DFT results

DFT (PBEsol) gives fcc Ga a theoretical band gap of 0.00 eV. As measured, Ga (Cmce) has a band gap of 0 eV (a metal, no gap).

CAM-B3LYP+SOC predicts that C4Br2F6Te (space group C2/c) (at 4.5 GPa) has a theoretical band gap of 6.04 eV.

TM gives Cd₃Mg₂Se₄Te (space group Imm2, No. 44) a theoretical band gap of 1.06 eV.

MS-B86bl gives FeIn4 (space group Im-3m) a theoretical band gap of 0.00 eV.

hybrid DFT (HSE06) predicts that In₂Cu₂Hf₂Se₅S (space group Pm, No. 6) has a theoretical band gap of 0.93 eV.

hybrid DFT (HSE06) predicts that Na₃ClI₂ (space group Imm2, No. 44) has a theoretical band gap of 4.58 eV.

hybrid DFT (HSE06) gives Sr₃Sc₄O₉ (space group R3, No. 146) a theoretical band gap of 5.17 eV.

vdW-DF2 gives AgCuSnTe3 (space group P21/m) a theoretical band gap of 0.00 eV.

evGW0@r²SCAN gives Xe (space group Fm-3m) a theoretical band gap of 10.15 eV. When Xe (solid) is measured, the band gap is 9.3 eV (direct).

WC gives TaHfW₄ (space group C2/m, No. 12) a theoretical band gap of 0.00 eV.

DFT (PBEsol) gives Fe₂CuPdTe₈ (space group C2/m, No. 12) a theoretical band gap of 0.00 eV.

GW (G0W0@HSE06) predicts that Pb₅ZnSe₆ (space group C2/m, No. 12) (+2% uniaxial strain parallel to [001]) has a theoretical band gap of 1.00 eV.

hybrid DFT (HSE06) predicts that CuAlF6 (space group P-3) (remark: doubtful) has a theoretical band gap of 3.67 eV.

rVV10 predicts that 1T-SiTe₂ has a theoretical band gap of 0.00 eV.

DFT (r2SCAN) gives Eu₂NiCuAs₂ (space group P6̄m2, No. 187) a theoretical band gap of 0.00 eV.

hybrid DFT (HSE06) predicts that SrCuSeF (space group P4/nmm, No. 129) (under biaxial strain of +0.75% in the (001) plane) has a theoretical band gap of 2.48 eV. In the lab, SrCuSeF (P4/nmm) shows an optical gap of 2.8 eV (at an unstated temperature, by optical transmission, on a film).

hybrid DFT (HSE06) predicts that SnPtS₄ (space group Imma, No. 74) has a theoretical band gap of 1.64 eV.

hybrid DFT (HSE06) predicts that NaZn₄As₃ (space group R3̄m, No. 166) (+0.8% uniaxial strain parallel to [112̄0]) has a theoretical band gap of 0.72 eV.

hybrid DFT (HSE06) predicts that BiNbO₄ (space group I4₁/a, No. 88) (in the BiVO₄ lattice) has a theoretical band gap of 3.98 eV. Experiment gives unstrained BiNbO4 (phase not stated) a band gap of 3.5 eV.

HSEsol gives Co₄NiCu (space group P6̄, No. 174) a theoretical band gap of 0.00 eV.

HSE06+D3(BJ) predicts that C7H8O (space group P21) has a theoretical band gap of 4.89 eV.

HSE06+D3 predicts that C₂₈H₂₆Sn₂ (space group P1̄, No. 2) has a theoretical band gap of 1.55 eV.

DSH predicts that CsSrCaO₆Br (space group R3, No. 146) has a theoretical band gap of 5.25 eV.

hybrid DFT (HSE06) gives ScAl₆GaN₈ (space group P3m1, No. 156) (+3.6% uniaxial strain parallel to [0001]) a theoretical band gap of 3.57 eV.

hybrid DFT (HSE06) predicts that calcium ferrite-type CaAl₂O₄ (space group Pnma, No. 62) (under biaxial strain of -1.5% in the (001) plane) has a theoretical band gap of 6.66 eV.

HSE12 predicts that CoAg₇ (space group Fm3̄m, No. 225) (in the CoPd₇ lattice) has a theoretical band gap of 0.00 eV.

hybrid DFT (HSE06) gives Pb₂MgSnTe₄ (space group R3m, No. 160) a theoretical band gap of 0.62 eV.

DFT (PBEsol) gives Ba₃FeSn₂O₉ (space group P3̄m1, No. 164) (at p = 2.5 GPa) a theoretical band gap of 0.00 eV.

hybrid DFT (HSE06) predicts that Au2GaSn2 (space group Cmc21) (+1.2% uniaxial strain along [010]) has a theoretical band gap of 0.00 eV.

hybrid DFT (HSE06) predicts that Os2Al3Ga (space group C2) has a theoretical band gap of 1.02 eV.

SG4 gives Zr₂IrCo₃Si₄ (space group P4̄m2, No. 115) a theoretical band gap of 0.00 eV.

DFT (r2SCAN) gives TaNbB3 (space group Amm2) (+1.5% uniaxial strain along [010], other dimensions held) a theoretical band gap of 0.00 eV.